First-principles data

Al₃InN₃Sb [Cm, #8] was studied in DFT (PBEsol), where its mean density of states in a window of roughly ±0.2 eV centred on E_F equals 0.214 states/eV per atom.

Within OFR2, oP10-iron tetraboride (uniaxial strain ∥ [010]: +3%) is found to have a computed band gap of 0.00 eV. As measured, unstrained FeB4 (Pnnm) has a band gap of 0 eV (a metal, no gap).

the lithium barium bismuth oxide LiBa₄Bi₃O₁₂ [Im-3m, #229] (uniaxial strain ∥ [111]: +2%) was studied in DFT (PBEsol), where its elastic strain energy equals 2.405 meV atom⁻¹ and its uniaxial stress (tension positive) equals 2.569 GPa.

Within DFT (PBEsol), Cd₂OTe [I-42d, #122] ((100)-plane biaxial strain: +0.75%) is found to have a mean density of states in a window of roughly ±0.2 eV centred on E_F of 0.134 states/eV per atom, an elastic strain energy of 0.310 meV atom⁻¹ and a mean in-plane normal stress in the tension-positive convention of 0.296 GPa.

GaMn₄C₂As [P-6m2, #187] (at a pressure of 3 GPa) was studied in DFT (r2SCAN), where its reflectance at 589 nm equals 52.60 %, its 589 nm refractive index equals 3.626, its optical constant k at λ = 589 nm equals 3.034, its 193 nm refractive index equals 1.551 and its optical constant k at λ = 193 nm equals 2.572.

intermetallic MnCo₂In [Fm-3m, #225] was studied in optB88-vdW, where its incompressibility equals 160 GPa.

SrZrSe3 [Pnma] was studied in hybrid DFT (HSE06), where its computed direct band gap equals 0.903 eV.

Within SevenNet-0 (machine-learned potential), the hafnium gold fluoride HfAuF₆ [R-3, #148] (remark: without LO-TO splitting) is found to have a highest-frequency Γ mode without LO–TO splitting of 606 cm^-1.

rhodium germanide [Pnma, #62] was studied in optB86b-vdW, where its mean density of states in a window of roughly ±0.2 eV centred on E_F equals 0.485 states/eV per atom.

La2SiBr2 [P-3m1] was studied in HSE06+D3(BJ), where its computed band gap equals 0.55 eV.

intermetallic MoCoPt₂ [P4/mmm, #123] was studied in PBEsol+DMFT, where its largest lasting magnetic moment of any d shell in the paramagnetic regime equals 0.506 μB, its largest equal-time local magnetic moment of any d shell equals 1.849 μB and its quasi-particle mass in units of the bare band mass equals 1.452.

Within rSCAN, the strontium niobium fluoride SrNbF₆ [Fm-3m, #225] (remark: doubtful: the average over energy may be far from the value at the Fermi level itself, and can even change the other way) is found to have a mean density of states in a window of roughly ±0.2 eV centred on E_F of 1.823 states/eV per atom.

Within MACE-MPA-0 (machine-learned potential), Sn₄Mg₄TeSSe₆ [Cm, #8] is found to have an incompressibility of 35 GPa.

intermetallic Co₂Ag₃Al₃ [P4/mmm, #123] (at a pressure of 10 GPa) was studied in r2SCAN+rVV10 (remark: doubtful), where its volume per atom equals 13.3 Å³/atom.

Within DFT (PBEsol), NaB₆C [Amm2, #38] ((001)-plane biaxial strain: +3%) is found to have a volume per atom of 8.4 Å³/atom.

Within DFT-LDA, CsTl2OCl [P4/mbm] is found to have a computed band gap of 0.00 eV.

Within PET-MAD-S 1.6 (machine-learned potential), intermetallic RhIn₂ [Fddd, #70] is found to have a min. optical phonon freq. at Γ (imag. as negative) of 47.38 cm^-1.

Within EAM (force field), intermetallic Pt₃AgAu [P1, #1] is found to have a volume per atom of 15.5 Å³/atom.

Within DFT (PBEsol), the yttrium zirconium sulfide Y₂Zr₂S₇ [C2/m, #12] (remark: doubtful) is found to have an electron band mass of 1.04 m0.

intermetallic TaRu₂Al₅ [I4/mmm, #139] was studied in DFT (PBEsol), where its elastic constant C33 equals 207.7 GPa, its elastic constant C44 equals 98.07 GPa, its Poisson's ratio (Hill) equals 0.254, its v_L (polycrystal) equals 6.010 km/s, its isotropic aggregate V_S equals 3.450 km/s and its Debye temperature (elastic) equals 465.3 K.

BaVO3 [Pm-3m] was studied in DFT (PBEsol), where its magnetic moment per atom equals 0.06 μB/atom.

Within DFT (PBEsol), Al₄CaBaSe₄Te₄ [C222, #21] is found to have a hole effective mass (harmonic mean over directions) of 0.604 m0.

Within MS-B86bl, TiV2C2 [Immm] is found to have a mean density of states in a window of roughly ±0.2 eV centred on E_F of 0.387 states/eV per atom.

Within rVV10, Ga₂B₄N₅P [P3m1, #156] is found to have a formation energy per atom of 0.09 eV atom⁻¹.

ZnAl2O4 [Cmcm] was studied in DFT (r2SCAN), where its formation energy per atom equals -2.78 eV atom⁻¹. Experimentally, ZnAl2O4 (gahnite, Fd-3m) has a formation enthalpy of -493.6 kcal/mol (298 K).

Within DFT-LDA, the indium lead fluoride In₂PbF₄ [I4/mmm, #139] is found to have an electron band mass of 0.26 m0.

Within SevenNet-l3i5 (machine-learned potential), the lanthanum gold scandium oxide LaAu₂ScO₄ [C2/m, #12] (remark: without LO-TO splitting) is found to have a highest-frequency Γ mode without LO–TO splitting of 612 cm^-1.

Within hybrid DFT (HSE06), scheelite lutetium orthovanadate ((001)-plane biaxial strain: -0.8%) is found to have an electron band mass of 2.03 m0.

Ba₅As₂OSe [P4/mmm, #123] was studied in SevenNet-0 (machine-learned potential) (remark: without LO-TO splitting), where its highest-frequency Γ mode without LO–TO splitting equals 283 cm^-1.

Within DFT (PBEsol), YSc4InN6 [P3m1] is found to have an elastic constant C13 of 98.94 GPa, an elastic constant C33 of 390.6 GPa, an elastic constant C44 of 117.5 GPa, a Poisson's ratio (Hill) of 0.228, a v_L (polycrystal) of 8.295 km/s and an isotropic aggregate V_S of 4.923 km/s.

Within optB86b-vdW, the thorium iron silicide ThFe₂Si₂ [I4/mmm, #139] (remark: doubtful: it includes the strain energy of another functional's geometry) is found to have a formation energy per atom of -0.74 eV atom⁻¹.

the cobalt nickel silicide CoNi₃Si₂ [P-6m2, #187] was studied in PET-OMat-S (machine-learned potential), where its formation energy per atom equals -0.47 eV atom⁻¹.